Calculated properties

Zn5CuSiO8 (Immm) by DFT (r2SCAN) (remark: doubtful: two programs disagree under PBEsol) => total magnetic moment per atom 0.1 μB per atom
Co₄PdCu (P-6, hexagonal) by DFT (LDA) => total magnetic moment per atom 1.1 μB per atom
LaCrCl₂F₄ (I4/mmm, tetragonal), spins alternating (110) planes by DFT (r2SCAN) => total magnetic moment per atom 0.0 μB per atom
Mn2SeTe (Pmmn), +2% biaxial strain in the (001) plane by DFT (PBEsol) (remark: not the ground state) => total magnetic moment per atom 2.1 μB per atom
RbKMoCl₄Br₂ (C2, monoclinic) by DFT (r2SCAN) => total magnetic moment per atom 0.2 μB per atom
AmP (americium monophosphide) (R-3m, rhombohedral) by PBEsol+SOC (remark: not the ground state) => total magnetic moment per atom 0.0 μB per atom
IrIn2BiO8 (Cmmm), +1.6% biaxial strain in the (001) plane by hybrid DFT (HSE06) => total magnetic moment per atom 0.2 μB per atom
Ni5Si (Cmmm), spins ferromagnetic by LAK => total magnetic moment per atom 0.4 μB per atom
CoNiCu₃Al₅ (P4mm, tetragonal) by MS-B86bl => total magnetic moment per atom 0.1 μB per atom
EuPtGe₃ (I4mm, tetragonal), +2.25% shear strain between [100] and [001] by DFT (PBEsol) => total magnetic moment per atom 1.4 μB per atom; vs measured: unstrained EuPtGe3 (BaNiSn3-type tetragonal, I4mm): saturation moment per atom = 1.3 μB (single crystal, in a saturating field, 1.85 K, magnetisation)
PtPd3Fe4 (I4/mmm) by DFT (r2SCAN) => total magnetic moment per atom 1.7 μB per atom
CrPtF₆ (P-1, triclinic), spins alternating (001) planes by HISS => total magnetic moment per atom 0.1 μB per atom
Fe₂AlB₂ (Cmmm, orthorhombic), +2.4% biaxial strain in the (001) plane by DFT (r2SCAN) => total magnetic moment per atom 0.6 μB per atom; vs measured: unstrained Fe2AlB2 (orthorhombic Fe2AlB2 type, Cmmm): saturation moment per atom = 0.5 μB (powder, SQUID magnetometry)
TiAu₄Zn₃ (I4/mmm, tetragonal) by DFT (r2SCAN) => total magnetic moment per atom 0.2 μB per atom
Ag₂MnSeO₆ (R3, rhombohedral), spins up-up-down by DFT (PBEsol) => total magnetic moment per atom 0.1 μB per atom
Mo₃VSe₃Te₅ (P3m1, trigonal), at 6 GPa by MS1 => total magnetic moment per atom 0.1 μB per atom